Calculated properties

Within hybrid DFT (HSE06), the (001) surface of ZrNiGe (Pnma) (7.3 Å film) (remark: doubtful: it includes the strain energy of another functional's geometry) is found to have a surface energy of 2.55 J/m2.
Within PET-MAD-S 1.6 (machine-learned potential), neutral Mo_Hf in CHf2Mo4N5 (C2) (36-atom simulation cell, with respect to the elemental phases) is found to have a formation energy of 2.08 eV.
Sr2MgRh4As3 (C222) was studied in DFT (r2SCAN), where its density of states within about 0.4 eV of the Fermi level equals 0.526 states/eV per atom.
A neutral Ba vacancy (site 1 of 2) in Ba6RhPd (C2/m) (32-atom cell, from the pure elements) was studied in PET-MAD-S 1.6 (machine-learned potential), where its formation energy equals 1.61 eV.
L21 Co2FeSi was studied in HSEsol, where its density of states within about 0.4 eV of the Fermi level equals 0.111 states/eV per atom, its spin polarisation near the Fermi level equals 99.85 % and its largest spin moment on one atom equals 3.291 μB. In experiments on it, the ordered moment is 2.6 μB (L2_1 full Heusler, for Fe, 300 K, XMCD at L2).
UI2O8 (P21/c) was studied in DD-r2SCANH, where its calculated widest gap near the Fermi level equals 4.677 eV and its calculated gap between filled and empty levels equals 4.677 eV.
Within DFT (r2SCAN), L12 Ni3Pt is found to have a net magnetic moment of 0.71 μB/atom. Experimentally, it has a saturation moment per atom of 0.38 μB (Cu3Au type (L1_2), ordered, annealed, ordered; extrapolated to 0 K).
Pb_Al (site 3 of 3) in Al3GaN6Sc2 (P4mm) (1-in-12 replacement) was studied in r2SCAN+rVV10, where its substitution energy equals 6.71 eV.
Within hybrid DFT (HSE06), Cu substituting for Fe in Mn3FeB4 (Pm) (1 in 4) (remark: doubtful: it includes the strain energy of another functional's geometry) is found to have a substitution energy of 1.62 eV.
Within hybrid DFT (HSE06), Pb4Se2SnTe3 (Imm2) is found to have a calculated widest gap near the Fermi level of 0.715 eV and a calculated gap between filled and empty levels of 0.715 eV.
Mg2RhAu (P4/mmm) was studied in DFT (PBEsol), where its bulk modulus equals 111 GPa.
A neutral Mg-on-Au antisite (site 4 of 5) in MgPd3Au12 (P4/mmm) (32-atom cell, from the pure elements) was studied in MACE-MPA-0 (machine-learned potential), where its formation energy equals -1.24 eV.
Neutral H_i in GeOsSc (P-62m) (27-atom simulation cell, with respect to the elemental phases) was studied in DFT (PBEsol), where its formation energy equals 0.03 eV.
CdSb4Sn2Zn (I-4) was studied in DFT (PBEsol), where its shear modulus (Hill average) equals 20.48 GPa, its Young's modulus (Hill average) equals 53.36 GPa, its highest zone-centre vibration of the computed cell equals 189.2 cm⁻¹, its energy of mixing from ZnSnSb2 and CdSnSb2 in the I-42d structure equals 3.453 meV/atom, its Poisson's ratio (Hill average) equals 0.303 and its longitudinal speed of sound in a polycrystal equals 3.552 km/s.
Bi substituting for Mo in WMoS2Te2 (P21/m) (1 in 4) was studied in r2SCAN+D3(BJ), where its substitution energy equals 3.54 eV.
Within DFT (LDA), MoAl (Fd-3m) (remark: doubtful) is found to have a mean Fermi velocity of 4.477 10⁵ m/s.
Ag5Cu3 (I4mm) was studied in MACE-MPA-0 (machine-learned potential), where its elastic constant C44 equals 47.74 GPa, its Poisson's ratio (Hill average) equals 0.358, its longitudinal speed of sound in a polycrystal equals 3.741 km/s, its transverse speed of sound in a polycrystal equals 1.761 km/s and its elastic Debye temperature equals 234.9 K.
The (010) surface of Ge3Mn2PdSc3 (Amm2) (film thickness 5.6 Å) was studied in HSE03 (remark: not the ground state), where its net magnetic moment equals 1.03 μB/atom.
Within MS2, B_N (next to 6 W) in MoN3W2 (P-6m2) (1-in-12 replacement) is found to have a density of states within about 0.4 eV of the Fermi level of 0.469 states/eV per atom.
Within PBEsol+D3(BJ), Te substituting for S (site 1 of 3) in Cu3PS4 (Pmn21) (1 in 16) (remark: doubtful: it includes the strain energy of another functional's geometry) is found to have a substitution energy of 1.75 eV.
Within DFT (r2SCAN), CdCo2Li4MgN4 (Pm) (remark: not the ground state) is found to have a volume of 10.3 Å³/atom.
Within PBEsol+DMFT, Fe2SnZr (Fm-3m) is found to have a largest lasting moment of a d shell in the paramagnet of 0.214 μB, a largest instantaneous moment of a d shell of 1.704 μB and a mass enhancement of the quasiparticles of 1.591.
The (110) surface of CrMnCoSi (F-43m) (4.0 Å film) was studied in WC (remark: doubtful: the run may have ended in a false, metastable or unconverged electronic or spin state), where its net magnetic moment equals 1.57 μB/atom.
The (110) surface of ordered Ga0.5Al0.5Sb (I-42d) (film thickness 8.7 Å) was studied in hybrid DFT (HSE06), where its calculated smallest direct gap equals 1.734 eV.